{"compound": "MnPS3", "space_group": "C2/m", "system": "+1% biaxial strain in the (001) plane", "method": "rev-vdW-DF2", "maximum site-projected spin moment [μ_B]": 4.174, "strain energy per atom [meV per atom]": 1.458, "half-trace of the in-plane stress tensor (compression negative) [GPa]": 1.274, "expt.": "unstrained MnPS3 (monoclinic layered, antiferromagnetic, C2/m): ordered moment = 4.43 μB (for Mn, neutron powder diffraction)"}